First-principles data

MgCdSn2O6 (R3)
functional: PBEsol
softest optical mode frequency at q = 0 (negative if unstable): 106.2 cm^-1
orientationally averaged electronic relative permittivity εr,∞: 4.693
n∞ (orientational average): 2.166
birefringence Δn (ne − no): -0.025

Ba4AsBiO (I4mm)
functional: PBEsol
hole effective mass (harmonic mean over directions): 0.213 m_e
shear modulus (VRH average): 18.47 GPa
polycrystalline Young's modulus (Hill): 47.38 GPa
C11: 61.77 GPa
C12: 27.34 GPa
C13: 21.41 GPa

ZrRuNiAl (F-43m)
functional: r²SCAN
volume per atom: 15 Å³ per atom

KAsO3 (R-3)
functional: PBEsol
n∞ (orientational average): 1.833
birefringence Δn (ne − no): -0.195

MgInCu3Ag (R3m)
functional: r2SCAN+SOC
formation energy per atom: -0.1 eV/atom

Ta2RuNi (P4/mmm)
functional: BEEF-vdW
remark: without LO-TO splitting
ω_max(Γ): 215 cm^-1

Cd2In3AlO8 (R-3m)
functional: evGW0@PBEsol
calculated band gap: 2.5 eV

CaMgLi (I4mm)
functional: r²SCAN
electron-phonon resistivity at 300 K: 14 μΩ-cm

BaIn2Ga2 (I4/mmm)
functional: PBEsol
volume per atom: 25 Å³ per atom

Li2MgSnSe3S (P1)
functional: N12
CBM effective mass: 0.34 m_e

CuHg2AlSe2S2 (Fmm2)
functional: r²SCAN
density: 6.291 g/cm3
mean nearest-neighbour (NN) spacing: 2.394 Å
a: 7.963 Å
lattice constant b: 8.108 Å
unit-cell edge length c: 11.67 Å
mean bond length at the S site for 4-fold coordination: 2.440 Å

Rb2CN2 (C2/m)
functional: r²SCAN
softest optical mode frequency at q = 0 (negative if unstable): 53.77 cm^-1
orientationally averaged electronic relative permittivity εr,∞: 2.697
n∞ (orientational average): 1.642

LuRhH6 (R-3m)
functional: r²SCAN
volume per atom: 8 Å³ per atom

AlCo6P4 (P-6m2)
functional: PET-OMat-S (machine-learned potential)
C44: 65.30 GPa
Poisson's ratio (Voigt–Reuss–Hill average): 0.331
vL (polycrystal): 6.769 km/s
shear sound speed (polycrystalline): 3.401 km/s
Debye temperature (elastic): 507.3 K

Pd4Si (Cmmm)
functional: PET-OMat-S (machine-learned potential)
volume per atom: 16 Å³ per atom

tetradymite-type Sb2SeTe2 (R-3m), external pressure of 4 GPa
functional: rVV10
softest optical mode frequency at q = 0 (negative if unstable): 52.37 cm^-1

Sc4Co (P-1)
functional: r2SCAN+rVV10
volume per atom: 21 Å³ per atom

TaNb3C4 (Pm-3m)
functional: PBEsol
formation energy per atom: -0.6 eV/atom

BaCaGa (P-1)
functional: r2SCAN+SOC
DOS within ~0.4 eV of EF: 0.711 states/eV per atom

monoclinic HfO2
functional: vdW-DF2
volume per atom: 12 Å³ per atom
observed: volume = 11.53 Å³/atom (diffraction)

GaAs, uniaxially strained by +2.4% along [111]
functional: PBEsol
remark: without LO-TO splitting
ω_max(Γ): 261 cm^-1
observed: unstrained GaAs (F-43m): highest zone-centre phonon = 269.1 cm⁻¹ (polycrystal, 295 K, micro-Raman)

AlTlBi2 (I-42d)
functional: HSEsol
volume per atom: 35 Å³ per atom

InSbF6 (C2/m), strained +0.75% in shear between [100] and [010]
functional: PBEsol
static dielectric constant ε0: 9

Ag2ZnSn (I-4m2)
functional: HSE06
DOS within ~0.2 eV of EF: 0.294 states/eV per atom
mean magnitude of the group velocity on the Fermi surface: 11.69 10⁵ m/s